We ran LDA (VWN) on tetragonal ruthenium dioxide in P4₂/mnm, No. 136 (+4.5% shear deformation between [100] and [001]) and found that its calculated band gap is 0.0 eV. In experiments on unstrained RuO2 (P42/mnm), the band gap is 0 eV (a metal, no gap).
When monoclinic SrAg₂Te₂ in C2/c, No. 15 is calculated with GW (G0W0@r2SCAN), the calculated band gap is 2.0 eV.
We ran PBEsol on tetragonal Y₂MnPt₄As₃ in P-4m2, No. 115 (lattice fixed to that of Y₂MnNi₄As₃) and found that its calculated band gap is 0.0 eV.
When rhombohedral RbBaCl₃ in R-3, No. 148 is calculated with HSE06, the calculated band gap is 6.5 eV.
When monoclinic Sr₂RuFeO₆ in C2/m, No. 12 (+1% strain along the [100] axis, no transverse cell relaxation) is calculated with r²SCAN, the calculated band gap is 0.2 eV.
When trigonal Pb₂CdBr₆ in P-31m, No. 162 is calculated with LDA, the calculated band gap is 2.6 eV.
When triclinic C₆H₈N₁₀O₁₀ in P-1, No. 2 (+1.6% biaxial strain in (010), no Poisson relaxation) is calculated with rVV10, the calculated band gap is 2.2 eV.
When tetragonal Y₂Cu₄As₅ in I4/mmm, No. 139 (uniaxial strain ∥ [110]: +1.6%) is calculated with HSE06, the calculated band gap is 0.0 eV.
We ran RS-DDH on triclinic C₆H₂₂Br₄N₂Sn in P-1, No. 2 (at 2 GPa) and found that its calculated band gap is 6.5 eV.
When tetragonal Mn₂IrRh₂PtAl₂ in P-4m2, No. 115 (P-4m2-ordered, unlike-pair fraction 67%) is calculated with HSEsol, the calculated band gap is 0.0 eV.
We ran GW (G0W0@PBEsol) on trigonal WMoAs₂Br₂ in P3m1, No. 156 (-1% biaxial strain parallel to (0001)) and found that its calculated band gap is 0.8 eV.
We ran PBEsol on rhombohedral PbVF₆ in R-3, No. 148 (lattice fixed to that of PbMoF₆) and found that its calculated band gap is 0.0 eV.
We ran M06-SX on Ba4AsTe2I in I4/mmm and found that its calculated band gap is 1.4 eV.
When triclinic C₆H₁₂Cl₂HgN₄S₃ in P-1, No. 2 is calculated with DD-r2SCANH, the calculated band gap is 4.7 eV.
We ran r²SCAN on monoclinic AgHgF₅ in C2/m, No. 12 (lattice fixed to that of CuHgF₅) and found that its calculated band gap is 0.0 eV.
When CaCu2O3 in Pmmn (+3% uniaxial strain along [100], other dimensions held) is calculated with LDA, the calculated band gap is 0.0 eV.